Benchmark for wulfenite (PbMoO4) (I41/a)

Lattice constant c
- calculated, vdW-DF2: 12.52 Å
- calculated, r2SCAN0: 12.02 Å
- calculated, BEEF-vdW: 12.45 Å
- calculated, r²SCAN: 12.07 Å
- calculated, LDA: 11.71 Å
- calculated, r2SCAN+D4: 12.06 Å
- calculated, RPBE: 12.62 Å
- calculated, B3LYP: 12.33 Å
- calculated, PBE0: 12.16 Å
- calculated, GGA-PBE: 12.31 Å
- calculated, rev-vdW-DF2: 12.13 Å
- calculated, GGA-PBEsol: 11.96 Å
- calculated, HSE06: 12.17 Å
- calculated, r2SCANh: 12.05 Å
- expt.: 12.11 Å (wulfenite)
- expt.: 12.111 Å (powder, X-ray diffraction)
- expt.: 12.1 Å (wulfenite)

Debye temperature
- calculated, GGA-PBEsol: 267.5 K
- calculated, PET-OMAD-S (machine-learned potential): 257.7 K
- calculated, r²SCAN: 267 K
- calculated, PET-OMat-S (machine-learned potential): 250.5 K
- expt.: 190 K (scheelite, from elastic constants)

Lattice thermal conductivity at 300 K
- calculated, Boltzmann equation in r2SCAN+U: 1.33 W/(m K)
- calculated, GGA-PBEsol: 1.346 W/(m K)
- calculated, r²SCAN: 1.306 W/(m K)
- calculated, Boltzmann equation in r2SCAN: 1.33 W/(m K)
- calculated, PET-OMAD-S (machine-learned potential): 1.268 W/(m K)
- calculated, Boltzmann equation in the hybrid HSE06: 0.881 W/(m K)
- calculated, Boltzmann equation in PET-MAD, on a structure that the potential relaxed and DFT didn't, by the Boltzmann equation in a learned potential: 1.28 W/(m K)
- calculated, PET-OMat-S (machine-learned potential): 0.878 W/(m K)
- calculated, PET-MAD-S 1.6 (machine-learned potential): 1.224 W/(m K)
- calculated, Boltzmann equation in PBEsol: 1.38 W/(m K)
- expt.: 1.5 W/(m K) (thermal conductivity, scheelite, single crystal, 298 K)

Static dielectric constant
- calculated, r2SCAN0: 32.4
- calculated, r2SCANh: 29.8
- calculated, r²SCAN: 28.4
- calculated, GGA-PBEsol: 25.8
- calculated, HSEsol: 29.7
- calculated, B3LYP: 49.4
- calculated, HSE06: 42.5
- calculated, LDA: 22.4
- calculated, r2SCAN+D4: 29.5
- calculated, r2SCAN+rVV10: 24
- calculated, GGA-PBE: 37.7
- calculated, BLYP: 51
- calculated, PBE0: 40.1
- calculated, PBE+U: 37.8
- expt.: 34 (along a, 297.5 K)
- expt.: 40.6 (tetragonal, along c)

C44
- calculated, GGA-PBEsol: 25.92 GPa
- calculated, HSE06: 24.6 GPa
- calculated, MS2: 25.7 GPa
- calculated, r²SCAN: 26.8 GPa
- calculated, GGA-PBE: 22.8 GPa
- calculated, AM05: 24 GPa
- calculated, LDA: 26.9 GPa
- calculated, optB88-vdW: 26.8 GPa
- calculated, optB86b-vdW: 27 GPa
- calculated, vdW-DF3-opt2: 27 GPa
- calculated, BLYP: 20.4 GPa
- calculated, r2SCANh: 27.3 GPa
- calculated, PBE+U: 22.7 GPa
- calculated, PBE0: 25.1 GPa
- expt.: 26.7 GPa (wulfenite, 298 K)

Young's modulus
- calculated, HSEsol: 73.1 GPa
- calculated, GGA-PBEsol: 71.2 GPa
- calculated, revPBE: 44.6 GPa
- calculated, LAK: 67.6 GPa
- calculated, LDA: 75.1 GPa
- calculated, vdW-DF2: 64.5 GPa
- calculated, BEEF-vdW: 59.1 GPa
- calculated, GGA-PBE: 60.9 GPa
- calculated, PET-OMat-S (machine-learned potential): 61.48 GPa
- calculated, r²SCAN: 70 GPa
- calculated, PBE0: 64.3 GPa
- calculated, revTPSS: 67.8 GPa
- calculated, rVV10: 71.6 GPa
- calculated, HSE06: 63.2 GPa
- expt.: 66 GPa